| crystal | space group | case | method | remark | result | expt. |
|---|---|---|---|---|---|---|
| tetragonal Si₂W | I4/mmm | - | r2SCAN | - | formation energy -0.3 eV/atom | formation enthalpy = -22.2 kcal/mol (298 K) |
| CuGe₂HgLi₄ | P4̄m2 | - | r²SCAN+rVV10 | - | shear modulus 41 GPa; Young's modulus 100 GPa | - |
| As₂Cd | Pna2₁ | temperature: 900, bands: hse06, carriers: electrons, doping: 19 | perturbation theory (r²SCAN) | - | clamped-ion permittivity ε∞ used for AMSET transport calculations 10.6 | - |
| As₂CaGaO₂YZn | R3m | - | HSE06 | - | HSE06 limited electron DOS mass 0.16 m0 | - |
| MoO₅Sr₃ | P4/mmm | - | r²SCAN+rVV10 | - | formation energy -2.8 eV/atom | - |
| Ni6Si2B | P-62m | - | PBEsol | - | average volume per atom 10 Å³/atom | volume = 10.38 Å³/atom (diffraction) |
| Cd₂HfNbO₆ | R3̄ | - | HSE06 | - | theoretical smallest valence-to-conduction band separation at the same k-point 3.51 eV; ρ_calc 6.24 g/cm³ | - |
| Rh₂Si₂Y | I4/mmm | - | r2SCAN | - | ρ_calc 7.17 g/cm³; E_compound − E_competing phases -101 meV/atom; atomization energy per atom 6.06 eV/atom; total density of states (TDOS) at EF 0.44 per eV per atom | - |
| O₈Ra₂Si₂Zr | P4bm | - | r2SCAN | - | formation energy -3.3 eV/atom | - |
| NiCrO2 | C2/m | - | r2SCAN | - | theoretical smallest valence-to-conduction band separation at the same k-point 0.75 eV | - |
| Ni₂O₃ | Fddd | - | r²SCAN+U | - | maximum magnetic moment on an individual atom 1.61 μB; saturation magnetic polarisation Js 0.00 T; min(E_non-FM) − EFM -20 meV per magnetic atom | - |
| ordered Ga₀.₂Al₀.₈N | P3m1 | - | r2SCAN | - | ρ_calc 3.87 g/cm³; E_compound − E_competing phases 25 meV/atom; atomization energy per atom 5.53 eV/atom | - |
| Cr₂Ga₃O₁₂Y₃ | Ia3̄d | temperature: 600, mass of: Ga, mass: 27.0 | Boltzmann equation in r²SCAN+U, with Ga's mass set to 27 | - | average phonon linewidth-to-frequency ratio at 600 K from the r2SCAN+U Boltzmann transport equation with the mass of one element modified 2.68 %; relative contribution of four-phonon processes to the scattering of heat-carrying modes at 600 K, from the r²SCAN+U Boltzmann transport equation with the atomic mass of one element modified 5.0 % | - |
| Ca2H2O | P-3m1 | - | HSE06 | - | theoretical energy band gap 3.2 eV | - |
| CuBe3AlO5 | P63mc | - | r²SCAN, at 300 K with vibrations | - | mean atomic volume at T = 300 K (r²SCAN, lattice vibrations included) 8.11 Å³/atom | - |
| MgZnS2 | P-4m2 | bands: hse06, direction: fastest, kelvin: 300, field: 100, length: 50, alpha: 0.42 | ensemble Monte Carlo (on r²SCAN's valleys corrected by HSE06, with an input set by hand) | with an input chosen by hand | mean electron velocity over the first 50 nm of travel (E = 100 kV/cm) 1.59 10⁷ cm/s; Monte Carlo electron mobility along the field 330 cm²/Vs | - |
| Co₃HoO₆ | Cmcm | temperature: 300 | Boltzmann equation in PET-OMat, on a structure that the potential relaxed and DFT didn't | - | average κL at 300 K (MLIP, BTE) 23.05 W/m·K; lattice contribution to the thermal conductivity at 300 K, maximum over all directions (Boltzmann transport, machine-learnt potential) 31.65 W/m·K; lowest directional lattice thermal conductivity at 300 K from the Boltzmann transport equation with a machine-learning interatomic potential 11.27 W/m·K; max-to-min anisotropy ratio of the phonon thermal conductivity at 300 K from BTE calculations with a machine-learned force field 2.81; average isotopically pure lattice thermal conductivity at 300 K (BTE, machine-learning potential) 23.06 W/m·K; phonon ⟨Γ/ω⟩ at 300 K (MLIP, BTE) 0.72 % | - |
| AlCOSc | P6₃mc | - | r²SCAN+rVV10 | - | formation energy -2.0 eV/atom | - |
| Ga2SbP | I-42d | - | r2SCAN | - | highest principal lattice thermal conductivity (LTC) at 300 K from an r2SCAN phonon BTE calculation 28.56 W/m·K | - |
| Bi₃ClS₄ | R3m | - | r2SCAN | - | static relative permittivity 45 | - |
| NaPd4Sn4 | I4/m | - | r2SCAN | - | magnetization M 0.0 μ_B/atom | - |
| Ni3Be2Si4 | Imm2 | - | PBEsol with the coupling to phonons | - | γ 11.90 mJ/(mol K²) | - |
| Pd3Pb2S2 | Pmmn | - | r2SCAN | - | magnetization M 0.0 μ_B/atom | - |
| Pt₈Ti | I4/mmm | - | r2SCAN | - | magnetization M 0.0 μ_B/atom | - |